Computed values

With DFT-HSE06, we obtain for the Ba1 Bi1 H1 Mg1(100) surface (space group P4/nmm, No. 129) (4.7 Å film) a γ_surf of 0.55 J m⁻².
With SevenNet-l3i5 (machine-learned potential), we obtain for Co2 Ni8 Pt1 (space group C2/m, No. 12) an average volume per atom of 11.3 A^3/atom.
Calculations on the point defect N_O (site 1 of 3) in O2 Si1 (space group Pnnm, No. 58) (6.25% N) with TASK yield a net μ_spin per cell of 1 μB and a maximum local spin moment of 0.614 μB.
With DFT (LDA), we obtain for the Ba1 In2 Te4(101) surface (space group P4/nbm, No. 125) (8.1 Å film) (remark: doubtful: it includes the strain energy of another functional's geometry) a γ_surf of 0.53 J m⁻².
With LAK, we obtain for Br6 Rb2 Te1 (space group I4/m, No. 87) a calculated widest gap in the density of states around EF of 2.297 eV and a calculated energy gap between occupied and unoccupied states of 2.297 eV. As measured, Br6 Rb2 Te1 (Fm-3m) has an optical gap of 2.07 eV (powder, UV-visible absorption edge).
With DFT-HSE06, we obtain for Ge1 S6 Si1 Sr2 (space group Fm3̄m, No. 225) an average volume per atom of 20.8 A^3/atom.
With MACE-MPA-0 (machine-learned potential), we obtain for the point defect P_C in Ag3 C6 Fe1 N6 (space group P3̄1m, No. 162) (1 in 12) an energy of substitution of 0.23 eV.
Calculations on F4 Nb1 O1 Tl1 (space group C2, No. 5) with DFT-PBEsol yield a hole conductivity effective mass (directional harmonic mean) of 1.375 m_0.
Calculations on the point defect Zr_Hg in β-HgS (space group F4̄3m, No. 216) (6.25% Zr) with CAM-B3LYP yield a calculated widest gap in the density of states around EF of 1.158 eV and a calculated energy gap between occupied and unoccupied states of 0.000 eV. Experiment gives HgS (F-43m) an optical gap of 0.54 eV (film, absorption edge from transmission and reflection).
With DFT-HSE06, we obtain for the point defect Li_Zn (next to 4 Se) in Hg1 Se1 Te1 Zn1 (space group P4̄m2, No. 115) (1 in 8) (remark: doubtful: it includes the strain energy of another functional's geometry) an energy of substitution of 0.05 eV.
Calculations on La2RhAs2 (space group P63/mmc) with DFT-r2SCAN yield a density of states N(E) averaged over approximately EF ± 0.2 eV of 0.651 states/eV per atom.
With mBEEF, we obtain for Al1 Ir7 (space group Fm3̄m, No. 225) a density of states N(E) averaged over approximately EF ± 0.4 eV of 0.793 states/eV per atom.
Calculations on Sn substituting for As in Sb2AsS2 (space group C2/m) (1 in 6) with r2SCAN+D3(BJ) yield an energy of substitution of 0.79 eV.
With BEEF-vdW, we obtain for the point defect Li_Ni in Cr2 Ni1 O4 (space group I4₁/amd, No. 141) (1 in 4) a density of states N(E) averaged over approximately EF ± 0.4 eV of 0.828 states/eV per atom, a degree of spin polarisation around EF of 23.69 %, a net μ_spin per cell of 24.75 μB and a maximum local spin moment of 2.635 μB.
With PET-OMAD-S (machine-learned potential), we obtain for Au1 La4 Ru1 (space group C2/c, No. 15) a lowest optical phonon frequency at Γ (imaginary shown as negative) of 24.78 1/cm.
Calculations on the point defect v_Ge[0] in Ge1 Mg3 Rh3 (space group R3̄m, No. 166) (28-atom cell, from the pure elements) with vdW-DF-cx (remark: doubtful: it includes the strain energy of another functional's geometry) yield an E_form of 3.72 eV.
Calculations on the N1 O2 Zr6(001) surface (space group Pnnm, No. 58) (14.6 Å film) with DFT-HSE06 yield a density of states N(E) averaged over approximately EF ± 0.2 eV of 0.430 states/eV per atom.
Calculations on Mn substituting for Cu (site 2 of 3) in TiCu3Zn4 (space group P4/mmm) (1 in 12) with BEEF-vdW yield a density of states N(E) averaged over approximately EF ± 0.4 eV of 0.462 states/eV per atom.
With DFT-r2SCAN, we obtain for the (100) surface of NdIr2Ge2 (space group P4/nmm) (4.2 Å film) a density of states N(E) averaged over approximately EF ± 0.2 eV of 0.766 states/eV per atom, a degree of spin polarisation around EF of 48.19 % and a maximum local spin moment of 3.318 μB.
With r2SCAN+D3(BJ), we obtain for S4 Se1 Te1 W3 (space group Cm, No. 8) an average volume per atom of 19.9 A^3/atom.
Calculations on S substituting for Se (6-fold site) in Y4Se3O2 (space group C2/m) (1 in 9) with DFT-HSE06 yield an energy of substitution of -0.57 eV.
Calculations on the point defect Ta_Cd in stannite Cu₂CdGeSe₄ (1 in 4) with DFT-r2SCAN yield an energy of substitution of 1.48 eV.
With DFT-HSE06, we obtain for the Ca2 La1 O6 Ta1(010) surface (space group C2/m, No. 12) (8.8 Å film) a mean nearest-neighbour distance of 2.076 Å.
Calculations on Re substituting for Mn in MnGaGe (space group P4/nmm) (1 in 8) with SCAN+rVV10 (remark: doubtful: it includes the strain energy of another functional's geometry) yield an energy of substitution of 0.12 eV.
With DFT-r2SCAN, we obtain for a neutral Mn-on-W antisite in Mn2FeWO6 (space group R3) (40-atom cell) a density of states N(E) averaged over approximately EF ± 0.4 eV of 0.219 states/eV per atom, a degree of spin polarisation around EF of -74.20 %, a net μ_spin per cell of 21 μB and a maximum local spin moment of 4.267 μB.
Calculations on the (001) surface of TaTi2O6 (space group P42/mnm) (8.9 Å film) with PBEsol+DMFT yield a highest long-lived on-site d-electron moment in the paramagnetic (PM) phase of 0.902 μB and a max. instantaneous d moment of 1.386 μB.
With DFT-r2SCAN, we obtain for the Bi1 O8 V2 Y1(100) surface (space group I4̄m2, No. 119) (7.2 Å film) a calculated bandgap of 3.44 eV. As measured, bulk Bi0.5Y0.5VO4 (alloy, I41/amd) has a band gap of 2.7 eV (diffuse reflectance onset).
Calculations on Ag1 Pd7 (space group C2/m, No. 12) with r2SCAN+D3(BJ)-ATM yield a density of states N(E) averaged over approximately EF ± 0.4 eV of 1.469 states/eV per atom.
Calculations on the point defect v_Ga[0] (site 3 of 3) in As4 B1 Ga3 (space group P1, No. 1) (32-atom cell) with DFT-PBEsol yield a calculated energy gap between occupied and unoccupied states of 0.000 eV.
With DFT-PBEsol, we obtain for Cu8 Li1 (space group C2/m, No. 12) a density of states N(E) averaged over approximately EF ± 0.4 eV of 0.295 states/eV per atom.
With DFT-r2SCAN, we obtain for Ca substituting for Cr in TiCr2 (space group Fd-3m) (1 in 16) a density of states N(E) averaged over approximately EF ± 0.4 eV of 0.902 states/eV per atom.
With DFT-PBEsol, we obtain for the Mo1 Ni1 Ru2(100) surface (space group Imm2, No. 44) (8.1 Å film) a γ_surf of 3.05 J m⁻².